Computed values

## ullmannite-type IrSbSe (space group P2$_1$3)
PBEsol results
volume: 19.7 Å³/atom

## InAl$_3$P$_3$Sb (space group Pm)
MACE-MPA-0+D3(BJ) (machine-learned potential) results
volume: 23.3 Å³/atom

## TiNb$_5$Mo$_6$ (space group Immm)
PBEsol results
volume: 16.1 Å³/atom

## Sr2AuAsO6 (space group C2/m)
r2SCAN results
volume: 13.2 Å³/atom

## RbK3Ga4H4 (space group Pm)
r2SCAN results
volume: 22.3 Å³/atom

## HfPdSi (space group P-62m)
r2SCAN results
volume: 16.1 Å³/atom
experimental value: HfPdSi (Pnma): volume 16.05 Å³/atom (diffraction)

## HfTiGe (space group Fmmm)
r2SCAN results
volume: 17.6 Å³/atom

## YFe$_2$AsP (space group Fmm2)
HSE06 results
volume: 14.3 Å³/atom

## InSb$_3$STe$_5$ (space group Cm)
HSE06+D3 results
volume: 30.9 Å³/atom

## Ga$_4$NP$_2$Sb (space group Fmm2)
PET-MAD-S 1.6 (machine-learned potential) results
volume: 19.2 Å³/atom

## Pr$_2$O$_2$Te (space group I4/mmm)
r2SCAN results
remark: doubtful: the cell isn't fully relaxed
volume: 21.1 Å³/atom
experimental value: volume 21.16 Å³/atom (diffraction)

## Au$_4$Cu$_2$Zn$_3$ (space group C2/m)
r2SCAN+SOC results
volume: 14.9 Å³/atom